C5H6N2O4 (P-1): theory against experiment

Volume: calculated: HSE06+D3 9.477 Å³/atom; r2SCAN+rVV10 9.05 Å³/atom; r2SCAN+D3(BJ) 9.202 Å³/atom; rVV10 9.321 Å³/atom; r2SCAN+D3(BJ)-ATM 9.286 Å³/atom | expt.: 9.88 Å³/atom (293 K, diffraction)